Simulation summary

[r2SCAN+rVV10] hausmannite (Mn3O4) (remark: without LO-TO splitting): top zone-centre optical mode = 632 1/cm; vs expt.: highest zone-centre phonon = 660 cm⁻¹ (tetragonal spinel, single crystal, 300 K, Raman scattering)
[DFT-r2SCAN] K2B4O7 (P-1): cohesive energy = 6.10 eV atom⁻¹
[AM05] gray As (R-3m): calculated electronic band gap = 0.00 eV; vs expt.: As (amorphous): band gap = 1.18 eV (300 K)
[DFT-HSE06] W3Al2O12 (Pbcn): formation energy per atom = -2.44 eV atom⁻¹
[revPBE] body-centered cubic Nb: bulk modulus B = 166 GPa; vs expt.: bulk modulus = 170.2 GPa (298 K, isothermal)
[optB86b-vdW] half-Heusler CoTiSb (F-43m): G (polycrystalline average) = 77.7 GPa, E (polycrystalline average) = 199 GPa, isotropic Poisson ratio ν = 0.279, C11 = 272 GPa, C12 = 88.3 GPa, C13 = 88.3 GPa; vs expt.: Young's modulus = 196 GPa (half-Heusler, polycrystal, spark plasma sintered, PEM)
[r2SCAN+rVV10] MnNb2O6 (Pbcn): formation energy per atom = -2.80 eV atom⁻¹
[vdW-DF3-opt2] CuBaSeF (P4/nmm): lattice constant a = 4.216 Å, c-axis length = 9.054 Å; vs expt.: a = 4.239, c = 9.122 Å
[HSEsol] BaIn2O4 (P21/c): calculated electronic band gap = 2.84 eV; vs expt.: band gap = 2.8 eV (monoclinic, powder, diffuse reflectance)
[DFT-PBEsol] HoIr (Pm-3m) (remark: 4f moments left out): spin contribution to the Ir magnetic moment = 0.00 μB
[mTASK] Ba5B3O9F (Pnma), r2SCAN-optimized structure: calculated minimum vertical gap between the valence and conduction bands = 7.09 eV; vs expt.: optical gap = 5.42 eV (orthorhombic, Sr5(BO3)3F type, single crystal, 80 K, optical absorption)
[LAK] quartz-type GeO2: lattice constant a = 5.023 Å, c-axis length = 5.696 Å; vs expt.: a = 4.982, c = 5.659 Å (hexagonal)